First-principles data

Within r2SCAN meta-GGA, SrHfSb in I4/mmm (remark: without LO-TO splitting) is found to have a highest phonon wavenumber at q = 0 (without LO–TO splitting) of 157 cm^-1. chalcopyrite copper aluminum selenide in I-42d (+2.25% uniaxial strain along [110]) was studied in PET-OMat-S (machine-learned potential) (remark: without LO-TO splitting), where its highest phonon wavenumber at q = 0 (without LO–TO splitting) equals 345 cm^-1. Within MACE-MPA-0 (machine-learned potential), Sn2Ge3S2Se3 in R3m (remark: without LO-TO splitting) is found to have a highest phonon wavenumber at q = 0 (without LO–TO splitting) of 239 cm^-1. GePb9 in R3m was studied in PET-OMat-S (machine-learned potential) (remark: without LO-TO splitting), where its highest phonon wavenumber at q = 0 (without LO–TO splitting) equals 151 cm^-1. ScAgCuAl in F-43m was studied in PET-MAD-S 1.6 (machine-learned potential) (remark: without LO-TO splitting), where its highest phonon wavenumber at q = 0 (without LO–TO splitting) equals 251 cm^-1. TiVGe in I4/mmm (+1% uniaxial strain along [100]) was studied in r2SCAN meta-GGA (remark: without LO-TO splitting), where its highest phonon wavenumber at q = 0 (without LO–TO splitting) equals 322 cm^-1. Within vdW-DF-cx, AlB2-type zirconium boride in P6/mmm (remark: without LO-TO splitting) is found to have a highest phonon wavenumber at q = 0 (without LO–TO splitting) of 781 cm^-1. Within DFT-LDA, Cd2B in P-3m1 (remark: without LO-TO splitting) is found to have a highest phonon wavenumber at q = 0 (without LO–TO splitting) of 571 cm^-1. CsCl-type caesium iodide (at 1 GPa) was studied in DFT (PBEsol) (remark: without LO-TO splitting), where its highest phonon wavenumber at q = 0 (without LO–TO splitting) equals 70 cm^-1. Experiment gives CsI (Pm-3m) at ambient pressure a highest zone-centre phonon of 63.71 cm⁻¹ (measured phonon dispersion). wurtzite gallium mononitride was studied in r2SCAN meta-GGA (remark: without LO-TO splitting), where its highest phonon wavenumber at q = 0 (without LO–TO splitting) equals 697 cm^-1. In experiments on GaN (P63mc), the highest zone-centre phonon is 692 cm⁻¹ (300 K, inelastic x-ray scattering). Sr2TaNbF14 in Pm was studied in DFT (PBEsol) (remark: without LO-TO splitting), where its highest phonon wavenumber at q = 0 (without LO–TO splitting) equals 647 cm^-1. GaAl2N3 in I-4m2 was studied in DFT (PBEsol) (remark: without LO-TO splitting), where its highest phonon wavenumber at q = 0 (without LO–TO splitting) equals 765 cm^-1. Sc2RhNi in P4/mmm was studied in optB86b-vdW (remark: without LO-TO splitting), where its highest phonon wavenumber at q = 0 (without LO–TO splitting) equals 304 cm^-1. Within HSE06 hybrid DFT, PdAuIn2 in P-3m1 (-3% biaxial strain in the (0001) plane) (remark: without LO-TO splitting) is found to have a highest phonon wavenumber at q = 0 (without LO–TO splitting) of 161 cm^-1. Within HSE06 hybrid DFT, Ca2RhZn3 in R-3m (remark: without LO-TO splitting) is found to have a highest phonon wavenumber at q = 0 (without LO–TO splitting) of 212 cm^-1. Within SevenNet-l3i5 (machine-learned potential), eta-AuSn4 in Ccce (+0.8% biaxial strain in the (010) plane) (remark: without LO-TO splitting) is found to have a highest phonon wavenumber at q = 0 (without LO–TO splitting) of 117 cm^-1.